DFT results

- SnGeN2 [Ima2], (010) surface, 3.8 Å film: HSE06@PBE ionization potential 5.42 eV
- In2NAs [R3m], (11-20) surface, 7.7 Å film: WC ionization potential 4.74 eV
- tetragonal bismuth arsenate(001) slab [I41/a, #88], 5.8 Å thick film: GGA-PBEsol ionization potential 7.23 eV
- rhombohedral GeSe [R3m], sheet, 3 layers: rev-vdW-DF2 (remark: doubtful) ionization potential 5.35 eV [expt.: GeSe (orthorhombic layered, Pnma): ionisation energy 5.48 eV (XPS)]
- monoclinic ordered Hf0.75Zr0.25Se2 [C2/m, #12], sheet, N = 2 layers: PBE+D3(BJ) ionization potential 5.45 eV
- monoclinic InGaO3 [C2/m], (100) surface, 19.1 Å film: r²SCAN ionization potential 6.90 eV
- PtS2 [P-3m1], sheet, 3 layers: LDA ionization potential 5.49 eV
- LiBeAs [P4/nmm], (100) surface, 3.7 Å film: SCAN ionization potential 4.06 eV